{"compound": "TbCuAs2", "space_group": "P4/nmm, no. 129", "system": "(001) biaxial strain, ε = -0.75%", "method": "r2SCAN", "volume [Å³ per atom]": 18.5, "lab value": "unstrained TbCuAs2 (P4/nmm): volume = 18.83 Å³/atom (293 K, diffraction)"}
{"compound": "ordered Sn2Te2.5S0.5", "space_group": "C2/m, no. 12", "method": "PBEsol", "volume [Å³ per atom]": 29.5}
{"compound": "NiMn2S4", "space_group": "C2/m, no. 12", "method": "r2SCAN", "remark": "not the ground state; doubtful: it includes the strain energy of another functional's geometry", "E_f [eV per atom]": -0.56}
{"compound": "AgBiS", "space_group": "P1, no. 1", "system": "pressure: 2 GPa", "method": "BEEF-vdW", "volume [Å³ per atom]": 26.2}
{"compound": "Ga5ScN6", "space_group": "Pmm2, no. 25", "method": "LDA", "directionally averaged hole effective mass (harmonic mean) [m0]": 0.495}
{"compound": "Zr2InGe", "space_group": "P4/mmm, no. 123", "method": "r2SCAN", "reflectivity at 589 nm [%]": 62.03, "real part of the complex refractive index at 589 nm": 2.894, "589 nm extinction coefficient": 3.915, "real part of the complex refractive index at 193 nm": 1.415, "193 nm extinction coefficient": 2.702}
{"compound": "Ba2Co3P3", "space_group": "Immm", "method": "PBEsol", "net spin moment [μB per atom]": 0.21}
{"compound": "BaSnZrTiO6", "space_group": "P4mm, no. 99", "method": "PBEsol", "volume [Å³ per atom]": 13.7}
{"compound": "Mg3RuPd2InGe2", "space_group": "Amm2, no. 38", "method": "r2SCAN+rVV10+SOC", "E_f [eV per atom]": -0.43}
{"compound": "Ge3Se4", "space_group": "C2/m, no. 12", "system": "(010) biaxial strain, ε = +1.6%", "method": "HSE06", "N(E) within ~0.2 eV of EF [states/eV per atom]": 0.298}
{"compound": "Ge2Bi2Se5", "space_group": "Cm", "method": "evGW0@r2SCAN", "calculated E_gap [eV]": 0.52}
{"compound": "Pt2AgCu4", "space_group": "R3m, no. 160", "method": "EAM (force field)", "B0 [GPa]": 141}